Simulation summary

Within MS1, Pt<sub>2</sub>SnSTe<sub>5</sub> in Cm, No. 8 is found to have a calculated band gap of 0.00 eV.
Within HSE12s, the (1 0 0) surface plane of Ta-Nb-W compound TaNbW<sub>6</sub> in Imm2, No. 44 (7.9 Å slab) is found to have a calculated band gap of 0.00 eV.
Within GGA-PBEsol, the (1 0 0) surface plane of nickel silicide Ni<sub>3</sub>Si in I4/mmm, No. 139 (3.5 Å slab) is found to have a calculated band gap of 0.00 eV. Measurements on bulk Ni3Si (Pm-3m) find a band gap of 0 eV (metallic, no gap).
Within r²SCAN, the (1 0 0) surface plane of Sr-Ca-Zn compound SrCa<sub>2</sub>Zn<sub>2</sub> in Cmmm, No. 65 (8.8 Å slab) is found to have a calculated band gap of 0.00 eV.
The (0 1 0) surface plane of Ir-Ni-Zn compound IrNi<sub>5</sub>Zn<sub>6</sub> in Cmmm, No. 65 (12.2 Å slab) was studied in HSE, where its calculated band gap equals 0.00 eV.
Within GGA-PBEsol, the (1 0 0) surface plane of Y-Ru-Sn compound YRuSn<sub>3</sub> in I4mm, No. 107 (9.3 Å slab) is found to have a calculated band gap of 0.00 eV.
the Rh-Ni-Al compound Rh<sub>2</sub>NiAl<sub>3</sub> in P4/mmm, No. 123 was studied in HSE, where its calculated band gap equals 0.00 eV.
Within LDA, the Co-Cu-Al compound CoCu<sub>2</sub>Al<sub>4</sub> in C2/m, No. 12 is found to have a calculated band gap of 0.00 eV.
Mg<sub>2</sub>BaPNO<sub>8</sub> in P3, No. 143 was studied in DD-RSH-CAM, where its calculated band gap equals 9.19 eV.
SnNaF<sub>2</sub>Br (0 0 1) in P2<sub>1</sub>/m, No. 11 (7.7 Å slab) was studied in HSE, where its calculated band gap equals 4.42 eV.
The (10-10) surface plane of lanthanum zinc aluminum silicide La<sub>3</sub>ZnAl<sub>3</sub>Si<sub>2</sub> in P-62m, No. 189 (18.7 Å slab) was studied in HSE, where its calculated band gap equals 0.00 eV.
Within HSEsol, the (1 1 0) surface plane of Hf-Co-Ni-In compound HfCoNiIn in F-43m, No. 216 (4.4 Å slab) is found to have a calculated band gap of 0.00 eV.
the barium copper silver oxide BaCuAgO<sub>2</sub> in C2/c, No. 15 was studied in AM05, where its calculated band gap equals 1.76 eV.
The (1 0 0) surface plane of Zn-Ga-Al compound Zn<sub>2</sub>Ga<sub>2</sub>Al<sub>3</sub> in C2/m, No. 12 (22.8 Å slab) was studied in r2SCAN+SOC, where its calculated band gap equals 0.00 eV.
Within HSE, AgAl in P4/mmm is found to have a calculated band gap of 0.00 eV.
the cesium indium chromium iodide Cs<sub>2</sub>InCrI<sub>6</sub> in Fm-3m, No. 225 was studied in HSE (remark: not the ground state), where its calculated band gap equals 1.09 eV.
Within HSE, the (0 0 1) surface plane of lanthanum gallium selenide LaGaSe<sub>2</sub> in Cmcm, No. 63 (8.4 Å slab) (remark: doubtful: the gap is so narrow that the bands may be crossed or inverted) is found to have a calculated band gap of 0.13 eV.
A (11-20) film of SrIn2SnO6 (about 11 Å thick (on the ordered crystal's own axes), with Se for the outermost O) was studied in GGA-PBEsol, where its calculated band gap equals 1.58 eV.
A (001) film of VRh (about 13 Å thick (on the ordered crystal's own axes)) was studied in r²SCAN, where its calculated band gap equals 0.00 eV.
The (10-10) surface of Co3AuSn2 in P-3m1 (14.9 Å film) was studied in r2SCAN+rVV10, where its calculated band gap equals 0.00 eV.
the cobalt germanide CoGe in R-3m, No. 166 was studied in mBEEF, where its calculated band gap equals 0.00 eV. When CoGe (P213) is measured, the band gap is 0 eV (metallic, no gap).
Within GGA-PBEsol, the (0001) surface plane of Ba-Au-Bi compound BaAu<sub>3</sub>Bi<sub>3</sub> in P6<sub>3</sub>/m, No. 176 (4.8 Å slab) is found to have a calculated band gap of 0.00 eV.
PdSeO<sub>3</sub> in P2<sub>1</sub>/m, No. 11 was studied in LDA, where its calculated band gap equals 0.99 eV. Measurements on PdSeO3 (P21/m) find an optical gap of 2.71 eV (nanostructure, 2 layers, UV-vis absorption).
Within WC, the Ca-Pd-Bi compound CaPdBi in F-43m, No. 216 is found to have a calculated band gap of 0.00 eV.
The (11-20) surface plane of hafnium titanium molybdenum nitride HfTi<sub>2</sub>MoN<sub>4</sub> in P-3m1, No. 164 (5.9 Å slab) was studied in HSE, where its calculated band gap equals 0.00 eV.
Within GGA-PBEsol, the Ti-Nb-Ni compound TiNbNi in Ima2, No. 46 is found to have a calculated band gap of 0.00 eV.
SrGeF<sub>6</sub> (11-20) in R-3m, No. 166 (10.7 Å slab) was studied in GGA-PBEsol, where its calculated band gap equals 5.56 eV.
Al<sub>2</sub>GeTe in I-42d, No. 122 was studied in HSE, where its calculated band gap equals 1.64 eV.
The (1 1 0) surface plane of Fe-Ni-Ga compound Fe<sub>2</sub>NiGa in F-43m, No. 216 (4.0 Å slab) was studied in r²SCAN, where its calculated band gap equals 0.00 eV.
The (11-20) surface of Cu3Al in P3m1 (4.0 Å film) was studied in r²SCAN, where its calculated band gap equals 0.00 eV.
Within LDA, the (11-20) surface plane of Ti-Ag-In compound TiAgIn in P6<sub>3</sub>/mmc, No. 194 (9.3 Å slab) is found to have a calculated band gap of 0.00 eV.
SnLi<sub>6</sub>Si<sub>2</sub>F<sub>18</sub> in P3, No. 143 was studied in GW (G0W0@HSE06), where its calculated band gap equals 11.93 eV.